Simulation summary

In the lab, Cu2ZnGeS4 (I-4) shows a band gap of 2.25 eV (single crystal, spectroscopic ellipsometry at room temperature). We ran HSE06 on kesterite Cu2ZnGeS4 and found that its calculated band gap is 1.9 eV.

We ran r2SCAN on orthorhombic Ru63Sn (Fmm2, No. 42) and found that its average volume per atom is 14 Å³/atom.

When the (101) surface plane of orthorhombic SrCdO2 (Pnma, No. 62) is calculated with r2SCAN, the specific surface energy is 1.1 J/m^2.

We ran r2SCAN on cubic Hf2Ni3Al5 (Fm-3m, No. 225) and found that its average volume per atom is 15 Å³/atom.

We ran r2SCAN on a neutral O-site vacancy (VO) in tetragonal LiSc2GaO (P4/mmm, No. 123) (O-rich growth conditions) and found that its E_f is 7.0 eV.

When the (10-1) surface plane of monoclinic Sc6GeTe5 (C2/m, No. 12) is calculated with r2SCAN, the specific surface energy is 0.5 J/m^2.

We ran GW (G0W0@r2SCAN) on Mg2AsN3 (Cmc21) (start: r²SCAN) and found that its calculated band gap is 4.7 eV.

When SrCu2Sn2 (C2/m) is calculated with r2SCAN, the compression modulus is 62 GPa.

We ran HSE06 on alpha-EuB2O4 and found that its calculated smallest direct band-gap energy Eg,dir is 2.47 eV.

We ran r2SCAN+rVV10 on orthorhombic Hg7Cd24WTe32 (P222, No. 16) (remark: the magnetic order is undecided) and found that its maximum atomic magnetic moment μ_max is 2.26 μB, its saturation magnetic polarisation Js is 0.00 T, its absolute spin polarisation at the Fermi level is 0.00 % and its min(E_non-FM) − EFM is -1 meV per magnetic atom.

When kesterite-type Cu2ZnGeTe4 is calculated with HSE06+D3, the magnetic moment is 0.0 μ_B/atom.

We ran r2SCAN on the (100) surface plane of cubic Ti7NbN8 (Fm-3m, No. 225) (remark: on the Ti3NbN4 side of (100), N next to Nb, H to N and Nb) and found that its dissociation barrier of adsorbed NH3 (r2SCAN) is 1.01 eV, its r2SCAN E_act for surface dissociation of NH3 (gas-phase initial state) is 0.11 eV and its NH3 dissociation TS energy (r2SCAN) is 0.113 eV.

When MgHg3Te4 (P-43m) is calculated with SCAN, the magnetic moment is 0.0 μ_B/atom.

We ran r2SCAN on monoclinic Ho4Ge5Si2 (P2/m, No. 10) and found that its average volume per atom is 20 Å³/atom.

When orthorhombic NaHoHf2O6 (Imm2, No. 44) is calculated with HSE06 (remark: 4f moments left out), the magnetic moment is 0.0 μ_B/atom.

We ran r2SCAN on the (20-1) surface plane of monoclinic Sr3MgAu3 (C2/m, No. 12) and found that its ΔE_ads of undissociated CH4 at the r²SCAN level is -0.13 eV.

When Ta3AlC2 (P63/mmc) is calculated with LDA, the ΔEf is -0.6 eV per atom.

When orthorhombic Mn2FeAl (Imm2, No. 44) is calculated with r2SCAN, the crystal density is 6.17 g/cm^3, the energy relative to competing phases is 26 meV/atom, the crystal binding energy relative to isolated atoms is 3.84 eV per atom and the N(EF) is 0.42 per eV per atom.

We ran r2SCAN on the (10-1) surface of MnRuAs2 (P21/m) (slab: large) and found that its CO adsorption energy (r2SCAN) is -0.661 eV.

We ran r2SCAN on tetragonal Ag2CuPS4 (I-4, No. 82) and found that its magnetic moment is 0.0 μ_B/atom.

We ran r2SCAN on the (011) surface plane of monoclinic La6Pt2N (P21/c, No. 14) and found that its workfunction is 2.9 eV.

When the (001) surface of Ba2HfO4 (I4/mmm) is calculated with the study of adsorption in HSE06 (starting from r2SCAN's structures), the F adsorption energy (HSE06) is 0.85 eV.

When the (310) surface plane of tetragonal Dy5Zn3 (I4/mcm, No. 140) is calculated with r2SCAN, the specific surface energy is 1.1 J/m^2.

When a neutral N vacancy in Sr4ZrN4 (P-1) (N-rich) is calculated with r2SCAN, the E_f is 2.5 eV.

When orthorhombic Cu2ZnGeTe2S2 (Fmm2, No. 42) is calculated with HSE06+D3, the magnetic moment is 0.0 μ_B/atom.

When Br in an interstitial position (Br_i) in hexagonal TaNi6Al (P63/mmc, No. 194) is calculated with r2SCAN, the V(host + one Br atom) − V(host) is 26.8 Å3 and the change in total magnetic moment of the cell on adding one Br atom is 0.00 μB.

We ran HSE06 on cubic Lu2Sn2O7 (Fd-3m, No. 227) and found that its calculated band gap is 4.4 eV.

We ran r2SCAN on monoclinic BiMgSe2I (C2/m, No. 12) and found that its crystal density is 5.99 g/cm^3, its energy relative to competing phases is 2 meV/atom and its crystal binding energy relative to isolated atoms is 2.95 eV per atom.

We ran G0W0 with spin-orbit coupling on monoclinic In2Ga4O9 (C2/m, No. 12) and found that its calculated band gap is 4.2 eV.

When tetragonal Ti3Pd12Cd (P4/mmm, No. 123) is calculated with BEEF-vdW, the average volume per atom is 16 Å³/atom.

We ran r2SCAN+rVV10 on Ga4Se3S (P63mc) and found that its crystal density is 4.78 g/cm^3, its energy relative to competing phases is 8 meV/atom and its crystal binding energy relative to isolated atoms is 3.61 eV per atom.

When hexagonal SrNi3B (P6/mmm, No. 191) is calculated with r2SCAN, the average volume per atom is 16 Å³/atom.